Measurements on unstrained SnS2 (P-3m1) find an electron mobility of 51.5 cm²/(V s) (295 K, Hall mobility, highest value in a review's table).
Q: What does PBEsol on HSE06 bands+SOC give for 2H-tin(IV) sulfide (-2.25% strain applied along the [1-100] axis)?
A: The directionally averaged electron mobility at 300 K is 97.20 cm²/Vs, the electron mobility μ$_{e}$ in the loading direction at T = 300 K is 61.57 cm²/Vs, the μ$_{n}$ (⊥ stress, avg., 300 K) is 115.0 cm²/Vs, the hole mobility at 300 K averaged over x, y and z is 15.87 cm²/Vs, the hole mobility along the stress direction at 300 K is 10.89 cm²/Vs and the μ$_{p}$ (⊥ stress, avg., 300 K) is 18.37 cm²/Vs.

Q: What does PBEsol give for AlGaN$_{2}$ (P3m1)?
A: The calculated direct band gap is 2.839 eV.

Q: What does PBEsol give for Nb3Sb (Pm-3n)?
A: The bulk modulus K is 189 GPa.

Q: What does LDA give for beta-nickel hydride?
A: The N(E) within ~0.2 eV of E$_{F}$ is 0.373 states/eV per atom and the Fermi velocity averaged over the Fermi surface is 4.492 10⁵ m/s.

Measurements on LaPb3 (Pm-3m) at ambient pressure find a volume of 30.16 Å³/atom (diffraction).
Task: estimate the PET-OMAD-S (machine-learned potential) result for LaPb3 (Pm-3m) (at 2 GPa).
Answer: cell volume per atom 28 Å3/atom

As measured, unstrained BaSe (NaCl type, Fm-3m) has a smallest direct gap of 3.66 eV (single crystal, 2 K, direct gap at X point).
Q: What does PBE0 give for rock-salt barium selenide (Fm-3m) (-3% strain applied along the [111] axis)?
A: The calculated direct band gap is 3.715 eV.

Q: What does PET-OMAD-S (machine-learned potential) give for Nowotny–Juza lithium zinc nitride (remark: without LO-TO splitting)?
A: The top zone-centre optical mode is 479 1/cm.

In the lab, KH (Fm-3m) shows a volume of 23.15 Å³/atom (diffraction).
Q: What does AM05 give for NaCl-type potassium hydride?
A: The cell volume per atom is 23 Å3/atom.